Calculations on tetragonal rubidium potassium sodium sulfide RbK₃Na₄S₄ in I4mm (shear strain of +3.6% between the [100] and [001] directions) with r2SCAN+D4 yield a mean clamped-ion dielectric constant of 3.263 and an orientationally averaged refractive index in the long-wavelength limit of 1.806.
With AM05, we obtain for idealized high-cristobalite gallium orthophosphate a mean clamped-ion dielectric constant of 2.114, an orientationally averaged refractive index in the long-wavelength limit of 1.454 and an extraordinary minus ordinary refractive index of 0.000. As measured, GaPO4 (P3121) has an electronic permittivity of 2.57 (optical). As measured, GaPO4 (quartz type, P3121) has a refractive index of 1.603 (at 589 nm).
Calculations on Rb6Au4BrCl in I4/mmm with DFT (PBEsol) (remark: doubtful) yield a mean clamped-ion dielectric constant of 4.835 and an orientationally averaged refractive index in the long-wavelength limit of 2.199.
With EV93, we obtain for monoclinic RbC₂N₂Br in C2/m ((001) in-plane biaxial strain of -2.25%) a mean clamped-ion dielectric constant of 2.252 and an orientationally averaged refractive index in the long-wavelength limit of 1.501.
With DFT (r2SCAN), we obtain for FrKCl2 in R-3m a mean clamped-ion dielectric constant of 2.381, an orientationally averaged refractive index in the long-wavelength limit of 1.543 and an extraordinary minus ordinary refractive index of 0.006.
Calculations on tetragonal TiGeO₄ in I-4m2 with r2SCAN+D3(BJ) yield a mean clamped-ion dielectric constant of 4.863, an orientationally averaged refractive index in the long-wavelength limit of 2.205 and an extraordinary minus ordinary refractive index of 0.024.
Calculations on rhombohedral rubidium scandium telluride RbScTe₂ in R-3m with DFT (PBEsol) (remark: doubtful) yield a mean clamped-ion dielectric constant of 8.387 and an orientationally averaged refractive index in the long-wavelength limit of 2.896.
Calculations on ScAsO3 in R3m (on the lattice of YAsO3) with HLE16 yield a mean clamped-ion dielectric constant of 3.667, an orientationally averaged refractive index in the long-wavelength limit of 1.915 and an extraordinary minus ordinary refractive index of -0.260.
Calculations on monoclinic Cu2SiS3 in Cc (-1.5% biaxial strain in the (001) plane) with r2SCAN+D3(BJ) yield a mean clamped-ion dielectric constant of 8.019 and an orientationally averaged refractive index in the long-wavelength limit of 2.832.
With DFT (PBEsol), we obtain for triclinic In₃GaS₂Te₄ in P1 (remark: doubtful) a mean clamped-ion dielectric constant of 8.891 and an orientationally averaged refractive index in the long-wavelength limit of 2.982.
With DFT (r2SCAN), we obtain for CdIn2Se4 in I-42m (remark: doubtful) a mean clamped-ion dielectric constant of 6.647 and an orientationally averaged refractive index in the long-wavelength limit of 2.578.
Calculations on triclinic barium tin lead oxide Ba₂Sn₃PbO₆ in P1 with DFT (PBEsol) yield a mean clamped-ion dielectric constant of 6.064 and an orientationally averaged refractive index in the long-wavelength limit of 2.462.